rigid-ion Morse (force field) gives tetragonal Ti2ZrSr3O9 (P4/mmm) a compression modulus of 173 GPa. PBE predicts that w-BN (P63mc) (+2.4% uniaxial strain along [1-100]) (remark: without LO-TO splitting) has a highest-frequency Γ mode without LO–TO splitting of 1098 cm^-1. When unstrained BN (hexagonal, AA' stacking, P63/mmc) is measured, the highest zone-centre phonon is 1366 cm⁻¹ (Raman spectroscopy). PBE predicts that Zr3TiN4 (P4/mmm) (-0.75% biaxial strain in the (001) plane) has a DOS within ~0.2 eV of EF of 0.380 states/eV per atom, an elastic strain energy of 2.327 meV atom⁻¹ and a mean in-plane stress σ∥ (positive = tensile) of -4.539 GPa. EAM (force field) predicts that cubic PtMo3 (Pm-3m) has a longitudinal wave speed cL in a polycrystal of 3.536 km/s, a shear sound speed (polycrystalline) of 1.519 km/s and a Debye temperature (elastic) of 200.3 K. PBE predicts that Mg2Cd2HgS5 (P3m1) has a theoretical density of 4.205 g cm⁻³, a mean nearest-neighbor separation of 2.517 Å, an a-axis lattice constant of 4.152 Å, a lattice constant c of 33.55 Å and a S-site bond length averaged over the 4 nearest neighbours of 2.535 Å. PBE gives V8CP (P4/mmm) (at 6 GPa) a volume per atom of 13.6 A^3/atom. PET-MAD-S 1.6 (machine-learned potential) predicts that a 2D sheet of TaS2 (+0.75% biaxial strain in its plane) has an elastic strain energy of 1.399 meV atom⁻¹ and an average in-plane stress (tensile positive) of 0.922 N/m. SCAN predicts that Mo2SSe3 (P-6m2) (-1.5% biaxial strain in the (0001) plane, other dimensions held) has a CBM effective mass of 0.58 m_0.